DFT results

1. Cd$_2$O$_7$Zn$_5$ in R3m: MACE-MPA-0 (machine-learned potential) compression modulus 111 GPa
2. GeNbO$_8$SiY in I$\bar{4}$m2: MACE-MPA-0 (machine-learned potential) compression modulus 192 GPa
3. ordered InSe$_{0.5}$S$_{0.5}$ in P3m1: MACE-MPA-0+D3(BJ) (machine-learned potential) compression modulus 29 GPa
4. β-AgMg, on the lattice of AgCd: PBEsol+D3(BJ) compression modulus 71 GPa; vs experimental value: unstrained AgMg (Pm-3m): bulk modulus = 66.2 GPa (single crystal, 250 K, adiabatic)
5. GaIn$_5$P$_6$ in P3m1: PET-OMat-S+D3(BJ) (machine-learned potential) compression modulus 67 GPa
6. GeHfO$_4$ in F$\bar{4}$3m: PBE+U compression modulus 94 GPa; vs experimental value: GeHfO4 (I41/a): bulk modulus = 242 GPa (high-pressure angle-dispersive powder X-ray diffraction)
7. Al$_2$NiRu in P4/mmm: DFT (PBE) compression modulus 177 GPa
8. cubic GeMg$_2$, on the lattice of Mg2Si: r2SCAN meta-GGA (remark: doubtful) compression modulus 60 GPa; vs experimental value: unstrained GeMg2 (Fm-3m): bulk modulus = 54.6 GPa (single crystal, from measured single-crystal elastic constants)
9. B$_3$InP$_4$ in P$\bar{4}$m2: DFT (PBEsol) compression modulus 130 GPa
10. ordered GaP$_{0.5}$As$_{0.5}$ in P3m1: DFT (PBEsol) compression modulus 76 GPa
11. rock-salt NZr in Fm$\bar{3}$m: DFT (PBEsol) compression modulus 270 GPa; vs experimental value: bulk modulus = 216 GPa (single crystal, from measured single-crystal elastic constants)
12. TiC in Fm-3m, on the lattice of HfC: DFT (PBEsol) compression modulus 96 GPa; vs experimental value: unstrained TiC (rock-salt, Fm-3m): bulk modulus = 242 GPa